Sc₃SiSe₂ in C2/c by r²SCAN+rVV10 -> shear modulus 59 GPa, Young's modulus 144 GPa
LaTh₂C₆ in C2/c by DFT (r2SCAN) -> shear modulus 46 GPa, Young's modulus 120 GPa
Ni₃SnGe in R3̄m by DFT (r2SCAN) -> shear modulus 60 GPa, Young's modulus 157 GPa
V₂O₅ in Pnma by DFT (r2SCAN) -> shear modulus 30 GPa, Young's modulus 71 GPa
Sr₂As₇I in P2₁3 by DFT (r2SCAN) -> shear modulus 8 GPa, Young's modulus 22 GPa
BaIrGe3 in P4/nmm by DFT (r2SCAN) -> shear modulus 26 GPa, Young's modulus 70 GPa
HfTaC₂ in R3̄m by DFT (r2SCAN) -> shear modulus 220 GPa, Young's modulus 529 GPa; vs measured: HfTaC2 (alloy, Fm-3m): Young's modulus = 549 GPa (95.7% dense)
BeSiB₂N₄ in Pmn2₁ by DFT (r2SCAN) -> shear modulus 262 GPa, Young's modulus 611 GPa
LiCo14Ni6 in P-3m1 by DFT (r2SCAN) -> shear modulus 89 GPa, Young's modulus 233 GPa
NiRu4Al5 in P4/m by DFT (r2SCAN) -> shear modulus 115 GPa, Young's modulus 292 GPa
Y9N11 in P4/mmm by DFT (r2SCAN) -> shear modulus 41 GPa, Young's modulus 110 GPa
Ba₄CaPt₂In in I4/mcm by DFT (r2SCAN) -> shear modulus 10 GPa, Young's modulus 26 GPa